First-principles data

Formula  Symmetry  System  Functional  Remark  Result  measured
ZnSb2SeSCl2  Cm  -  DFT (PBEsol)  -  directionally averaged hole effective mass (harmonic mean) 0.662 m0; Voigt–Reuss–Hill shear modulus 16.06 GPa; Hill-averaged Young's modulus 39.52 GPa; median photon energy hν for optical transitions 3.910 eV; Poisson's ratio from the Hill-averaged bulk and shear moduli 0.231  -
RhIrMnV  Pmmm  +4.5% biaxial (001) strain at constant perpendicular cell length  DFT (PBEsol)  doubtful  net magnetic moment μ 0.44 Bohr magnetons per atom  -
MoP2  C2/m  -  vdW-DF-cx  -  E_form -0.58 eV atom⁻¹  -
GaZnTiMg  Pmmm  -  rMS-RPBEl  -  computed bandgap 0.00 eV  -
GaAl  R-3m  -  HSE06 hybrid DFT  -  computed bandgap 0.00 eV  -
Fe2ZnO4  Imma  -  r2SCAN meta-GGA  -  transverse sound velocity v_t of the polycrystalline aggregate 3.577 km s⁻¹; elastic-constant Debye temperature T_D 545.7 K  Fe2ZnO4 (Fd-3m): transverse speed of sound = 3.743 km/s (Hill average of ultrasonic elastic constants of Li et al.), Debye temperature = 565.6 K (from elastic constants, from ultrasonic elastic constants of Li et al.)
TiPb2O4  I4/mmm  at 6 gigapascals  HSE06 hybrid DFT  -  volumetric change -3.863 %  -
SnGaZnAs3  Imm2  -  DFT-LDA  -  E_form -0.14 eV atom⁻¹  -